Simulation summary

r²SCAN+rVV10 predicts that CdI2 (space group P42/nmc) has a volume of 40.6 Å³ per atom. In the lab, CdI2 (P3m1) shows a volume of 35.47 Å³/atom (diffraction).